rVV10 predicts that cinnabar-type HgO (+3% equibiaxial strain in (11-20)) has a computed band gap of 0.98 eV. Experiment gives unstrained HgO (Pnma) a band gap of 1.9 eV (powder).

LDA (VWN) predicts that monoclinic Lu2AlGaN4 [#12] (using the Sc2AlGaN4 cell parameters) has a computed band gap of 0.55 eV.

r2SCAN+D3(BJ)+SOC gives orthorhombic Ba3Ti2O7 [#42] a computed band gap of 2.68 eV.

HSE06 predicts that tetragonal YBaCuFeO5 [#99] (remark: not the ground state; doubtful) has a computed band gap of 1.08 eV.

HSE06 gives orthorhombic AlBNP [#26] (+2% equibiaxial strain in (001)) a computed band gap of 1.41 eV.

HSE12 gives orthorhombic MgGa2PbN4 [#25] (using the MgGa2SnN4 cell parameters) a computed band gap of 1.57 eV.

DD-RSH-CAM gives hexagonal RbBrF2 [#194] (applied [0001]–[1-100] shear of +1.5%) a computed band gap of 8.04 eV.

HSE06 gives monoclinic Rb2HfCl2I4 [#12] (uniaxially strained by -1% along [100]) a computed band gap of 3.39 eV.

HISS gives monoclinic Th3Se3H3IBr2 [#8] a computed band gap of 3.94 eV.

r2SCAN+D3(BJ)+SOC gives monoclinic Ga3AlN2As2 [#8] (using the Ga3AlN2P2 cell parameters) a computed band gap of 0.00 eV.

HSE06 predicts that delta1-MoN (applied [11-20]–[0001] shear of +1.2%) has a computed band gap of 0.00 eV. In the lab, unstrained MoN (P63mc) shows a band gap of 0 eV (a metal, no gap).

HSE06 gives tetragonal Cs2HfBr5I [#107] (uniaxially strained by -1% along [110]) a computed band gap of 3.80 eV.